Computed values

Within DFT (PBEsol), Mg2ZnCdSe4 (I-4, No. 82) is found to have a volume per atom of 26 Å³/atom.
Ba4SiGeS4Se4 (Pm, No. 6) was studied in r2SCAN meta-GGA, where its volume per atom equals 29 Å³/atom.
Within LAK, YScAlN3 (P3m1, No. 156) (ε_[1-100] = +2.4%, uniaxial) is found to have a volume per atom of 12 Å³/atom.
Ca3Al2As4 (C2/c, No. 15) ((010) plane strained biaxially by +1.2%) was studied in HSE06 hybrid DFT, where its volume per atom equals 25 Å³/atom.
Hf3SiO8 (I-42m, No. 121) was studied in HSE06 hybrid DFT, where its volume per atom equals 11 Å³/atom.
Within HSE06 hybrid DFT, Ga6P4AsSb (P3m1, No. 156) is found to have a volume per atom of 22 Å³/atom.
Mg2GeO4 (Fd-3m, No. 227) (at 3 GPa) was studied in PET-OMat-S (machine-learned potential), where its volume per atom equals 10 Å³/atom. Experiment gives Mg2GeO4 (Fd-3m) at ambient pressure a volume of 10.01 Å³/atom (diffraction).
SrCa2F6 (P-31m, No. 162) was studied in r2SCAN meta-GGA, where its volume per atom equals 17 Å³/atom.
Within SevenNet-0 (machine-learned potential), Mn5S4Se (Cm, No. 8) (remark: not the ground state) is found to have a volume per atom of 23 Å³/atom.
GaIn3As2BiSb (Cm, No. 8) was studied in WC, where its volume per atom equals 31 Å³/atom.
Within DFT (PBEsol), Sc2GaN3 (I4/mmm) (+1% biaxial strain in the (001) plane) is found to have a volume per atom of 11 Å³/atom.
Within HSE06 hybrid DFT, In4GeSb2Te (I-42m) is found to have a volume per atom of 34 Å³/atom.
CrNi2Ag (P4/mmm) was studied in HSE06 hybrid DFT, where its volume per atom equals 12 Å³/atom.
Ga2Se2Te (I41md) (-3% biaxial strain in the (110) plane) was studied in r2SCAN meta-GGA, where its volume per atom equals 28 Å³/atom. Experimentally, unstrained Ga2Se2Te (I41md) has a volume of 28.26 Å³/atom (diffraction).
Cd3Mg3S2Se4 (P3m1, No. 156) was studied in PET-OMat-S (machine-learned potential), where its volume per atom equals 27 Å³/atom.
Within HSE06 hybrid DFT, Lu3As2S (P-3m1, No. 164) is found to have a volume per atom of 22 Å³/atom.
Within PET-MAD-S 1.6 (machine-learned potential), Ba3SrBe2As4 (Cm) is found to have a volume per atom of 30 Å³/atom.
HfSSe (P3m1) (at 4 GPa) was studied in optB88-vdW, where its volume per atom equals 22 Å³/atom.
WMo2SSe5 (Cm, No. 8) was studied in rVV10, where its volume per atom equals 21 Å³/atom.
ScCuO2 (C2/m, No. 12) was studied in PET-MAD-S 1.6 (machine-learned potential), where its volume per atom equals 13 Å³/atom. When ScCuO2 (P63/mmc) is measured, the volume is 12.79 Å³/atom (300 K, diffraction).
LaGaOS2 (Pca21, No. 29) was studied in HSE06 hybrid DFT, where its volume per atom equals 20 Å³/atom.
Within HSE06 hybrid DFT, TiMoGeC3 (P3m1, No. 156) ((0001) plane strained biaxially by +1.6%) is found to have a volume per atom of 13 Å³/atom.
Within rev-vdW-DF2, B2 CoFe ((110) plane strained biaxially by -2.4%) is found to have a volume per atom of 11 Å³/atom. In the lab, unstrained CoFe (Pm-3m) shows a volume of 11.66 Å³/atom (diffraction).
AuCd-type MoIr ((001) plane strained biaxially by -2%) was studied in MACE-MPA-0 (machine-learned potential), where its volume per atom equals 15 Å³/atom. As measured, unstrained MoIr (Pmma) has a volume of 14.64 Å³/atom (diffraction).